1. bcc potassium metal: DFT-r2SCAN elastic stiffness coefficient c33 4.0 GPa, elastic stiffness coefficient c44 2.6 GPa, elastic stiffness coefficient c66 2.6 GPa [experiment: C44 1.9 GPa]
2. CsCeCdSe₃ (Cmcm, orthorhombic): B3LYP calculated band-gap energy 3.29 eV [experiment: band gap 2.4 eV (orthorhombic)]
3. K₄Nb₂S₁₁ (Pca2₁, orthorhombic): HSE06+D3 mean atomic volume 24.4 Å^3/atom [experiment: volume 25.87 Å³/atom (293 K, diffraction)]
4. α-MnAs (P63/mmc): LAK net magnetic moment μ 1.95 μ_B/atom [experiment: saturation moment per atom 1.7 μB (NiAs type, 0 K)]
5. α-GeTe (R3m): rVV10 E_f -0.12 eV/atom [experiment: formation enthalpy -33.5 kJ/mol]
6. fluorite-type lanthanum dihydride: rev-vdW-DF2 net magnetic moment μ 0.00 μ_B/atom
7. 413 MAX phase AlTi₄N₃: DFT-r2SCAN mean atomic volume 11.2 Å^3/atom [experiment: volume 11.33 Å³/atom (diffraction)]
8. potassium hydroxide (KOH) (P2₁/c, monoclinic): DFT-HSE06 mean atomic volume 14.2 Å^3/atom [experiment: volume 14.04 Å³/atom (diffraction)]
9. Hg3Se2Br2 (C2/m): r²SCAN+D3 mean atomic volume 29.1 Å^3/atom [experiment: volume 28.79 Å³/atom (diffraction)]
10. rhombohedral praseodymium aluminate: B3LYP E_f -3.54 eV/atom
11. indium (In) (I4/mmm, tetragonal): BEEF-vdW mean atomic volume 28.7 Å^3/atom [experiment: volume 25.49 Å³/atom (diffraction)]
12. perovskite KTO: revPBE+D3 length of lattice vector a 4.007 Å [experiment: a = 3.989 Å (perovskite, cubic or pseudocubic cell)]
13. strontium tetraborate (SrB₄O₇) (Pmn2₁, orthorhombic): r²SCAN0 calculated band-gap energy 10.50 eV [experiment: optical gap 10.33 eV (orthorhombic Pmn21, optical absorption edge)]
14. FeSi-type OsSi (P213): BEEF-vdW length of lattice vector a 4.786 Å [experiment: a = 4.729 Å (cubic FeSi type, 300 K)]
15. CuMnO₂ (C2/m, monoclinic): revPBE isotropic modulus of rigidity 37.1 GPa, isotropic Young's modulus 97.4 GPa, Poisson's ratio of a randomly oriented polycrystal 0.314, elastic stiffness coefficient c11 73.0 GPa, elastic stiffness coefficient c12 41.3 GPa, elastic stiffness coefficient c13 51.7 GPa
16. Fe₂Mo₃O₈ (P6₃mc, hexagonal): r²SCAN+D4 mean atomic volume 10.9 Å^3/atom [experiment: volume 11.20 Å³/atom (diffraction)]
17. cobalt triphosphide (CoP₃) (Im3̄, cubic): BLYP K_0 122 GPa [experiment: bulk modulus 152 GPa (skutterudite)]
18. Pd₂MnSn (Fm3̄m, cubic): r²SCAN0 mean atomic volume 16.4 Å^3/atom [experiment: volume 16.25 Å³/atom (diffraction)]
19. La₅Ge₃ (P6₃/mcm, hexagonal): BEEF-vdW mean atomic volume 30.8 Å^3/atom
20. vacancy-ordered double perovskite Cs2TeBr6 (Fm-3m): r²SCAN0 calculated minimum direct band gap 3.70 eV
21. CaI2 (P-3m1): LAK E_f -1.77 eV/atom [experiment: formation enthalpy -128.3 kcal/mol, or -1.855 eV/atom (298 K)]
22. A15 Mo₃Ga: B3LYP mean atomic volume 15.4 Å^3/atom [experiment: volume 15.11 Å³/atom (300 K, diffraction)]
23. sodium hexatitanate (Na₂Ti₆O₁₃) (C2/m, monoclinic), r2SCAN-optimized structure: DD-r²SCANH calculated band-gap energy 5.33 eV [experiment: band gap 3.5 eV (powder)]
24. mercury(I) fluoride (HgF) (I4/mmm, tetragonal): PBE0 length of lattice vector a 3.814 Å, c-axis length 10.878 Å [experiment: a = 3.66, c = 10.9 Å (calomel type (D3_1))]